Simulation summary

Compound & Space group & Case & Method & Remark & Result & experiment \\
\hline
monoclinic PdAuCu3 & C2/c & - & EAM (force field) & - & V/N 13.6 A^3/atom & - \\
orthorhombic Li4FeP2 & Immm & - & LDA & - & lowest optical-branch frequency at the BZ center (negative for an imaginary mode) 117.8 1/cm & - \\
trigonal VSe2 & P-3m1 & spins alternating (10-10) planes & rev-vdW-DF2 & - & calculated density 5.903 g/cm3; mean nearest-neighbour distance 2.480 Å & - \\
tetragonal PbCd2SeTe2 & I4/mmm & on the lattice of PbGe2SeTe2 & LDA & - & N(E) within ~0.2 eV of E_F 0.320 states/eV per atom & - \\
Hf2Ta7C6 & P1 & - & PET-OMAD-S (machine-learned potential) & - & lowest optical-branch frequency at the BZ center (negative for an imaginary mode) 91.21 1/cm & - \\
tetragonal Mg4Sc5Ni & P4/mmm & +1% uniaxial strain along [001] & HSE & - & calculated VBM–CBM gap 0.00 eV & - \\
monoclinic ordered TlAlSe1.5S0.5 & Pm & - & r²SCAN & - & ΔE_f -0.88 eV/atom & - \\
rhombohedral InMgSb & R3m & -3.6% biaxial strain in the (0001) plane, other dimensions held & HSE & - & calculated VBM–CBM gap 0.00 eV & - \\
orthorhombic ScNiO3 & Pnma & - & GGA-PBEsol & - & V/N 9.4 A^3/atom & - \\
hexagonal ordered AlTe0.5Se0.5 & P-6m2 & - & r2SCAN+D3(BJ) & - & ΔE_f -0.59 eV/atom & - \\
rhombohedral FeNbO3 & R-3c & - & v2-sregTM & - & net magnetic moment μ 0.60 μB per atom & - \\
La2ScInO6 & P21/c & at 6 GPa & HSE & - & V/N 13.2 A^3/atom & - \\
HfTiZr2Pt2Si6 & Cm & - & SevenNet-l3i5 (machine-learned potential) & without LO-TO splitting & maximum zone-center phonon frequency (no LO-TO splitting) 408 1/cm & - \\
In4Al3P5As2 & R3m & +3% uniaxial strain along [11-20] & PET-MAD-S 1.6 (machine-learned potential) & - & V/N 24.4 A^3/atom & - \\
cubic K2IrBr6 & Fm-3m & - & TPSS & - & N(E) within ~0.2 eV of E_F 0.889 states/eV per atom & - \\
monoclinic BaSrCdLaTe4 & P2/m & - & HISS & - & N(E) within ~0.2 eV of E_F 0.459 states/eV per atom & - \\
orthorhombic La4HF3Cl8 & Imm2 & at 1 GPa & HSE12 & - & calculated VBM–CBM gap 5.87 eV & - \\
monoclinic Bi3AsS3Te3 & Pm & - & r2SCAN+rVV10 & - & V/N 29.2 A^3/atom & - \\
PbTe & Pm-3m & at 4.5 GPa & GFN1-xTB (tight binding) & - & V/N 24.6 A^3/atom & PbTe (Fm-3m) at ambient pressure: volume 33.36 Å³/atom (120 K, diffraction) \\
trigonal Sr3FeNb2O9 & P-3m1 & - & HSE & doubtful & calculated VBM–CBM gap 0.49 eV & - \\
cubic Cs2UBr6 & Fm-3m & - & PET-OMat-S (machine-learned potential) & - & V/N 41.8 A^3/atom & - \\
cubic CoBiO3 & Pm-3m & - & SCAN & - & net magnetic moment μ 0.00 μB per atom & - \\
CoPd3In2 & Cm & - & GGA-PBEsol & - & calculated VBM–CBM gap 0.00 eV & - \\
Zr2Ag2Ga3Sn & Fmmm & - & GGA-PBEsol & - & ΔE_f -0.41 eV/atom & - \\
cubic perovskite KMnCl3 & - & -2% biaxial strain in the (111) plane & GGA-PBEsol & - & maximum local spin moment 4.137 μB; E_strained − E_unstrained 4.811 meV atom⁻¹; mean in-plane stress σ_∥ (positive = tensile) -1.340 GPa & unstrained KMnCl3 (α, Pnma): ordered moment 4.6 μB (for Mn) \\
orthorhombic PbGe4Se5 & Immm & - & r²SCAN & - & ΔE_f -0.22 eV/atom & - \\
monoclinic LaY3Si4 & Cm & Cm order with 44% unlike pairs & r2SCAN+D3(BJ) & - & V/N 22.4 A^3/atom & - \\
trigonal VInSbF6 & P3 & spins 120° spiral & HSE & - & maximum local spin moment 2.693 μB; total energy difference ΔE relative to the FM-initialised state -0.142 meV per V atom & - \\
trigonal TiNbNi2Zn2 & P-3m1 & - & r²SCAN & - & lattice constant a 4.254 Å; c lattice constant 5.131 Å; calculated density 8.032 g/cm3; mean nearest-neighbour distance 2.493 Å; shortest Zn–neighbor distance in the first coordination shell 2.457 Å; maximum first-shell bond length around zinc 2.792 Å & - \\
rhombohedral C4F6 & R-3m & at 6 GPa & HSE06+BSE & - & E_b^exc of the direct-exciton ground state 4.198 eV; energy of the lowest optically active exciton 6.178 eV; refractive index at λ = 589 nm from the Bethe–Salpeter equation 1.579 & - \\
FeF4 & I-42m & - & r2SCAN+rVV10 & - & maximum local spin moment 3.092 μB & - \\
Hf2Si2CGe3 & Cmm2 & - & GGA-PBEsol & - & V/N 18.2 A^3/atom & - \\